Crystal; Space group; Method; Volume [Å³ per atom]; lab value
CePa3Rb4S12; Im-3m, cubic; r2SCAN+rVV10; 29.1; -
AuBr6I2Rb; P-1, triclinic; r2SCAN+rVV10; 36.9; -
B7CoSc3; Cmcm, orthorhombic; DFT (r2SCAN); 9.7; -
InMnScTe3; Cmcm, orthorhombic; r2SCAN+rVV10; 29.1; -
B2Mg2Pt5Zn; P4/mbm, tetragonal; DFT (r2SCAN); 13.5; -
Fe2Sc3Sn4; C2/m, monoclinic; DFT (r2SCAN); 21.2; -
Ba2La3Cu2CmO10; Amm2; r2SCAN+U; 15.0; -
Ag2S4TlV; I-42m, tetragonal; DFT (r2SCAN); 23.5; -
CeLaSi; I4/mmm, tetragonal; DFT (r2SCAN); 27.6; -
MoPtTi2; Fm-3m, cubic; DFT (r2SCAN); 15.3; -
Cs2MoOS3; Pnma, orthorhombic; r2SCAN+rVV10; 30.3; volume = 30.89 Å³/atom (diffraction)
MoNbTi3; C2/m, monoclinic; DFT (r2SCAN); 16.9; -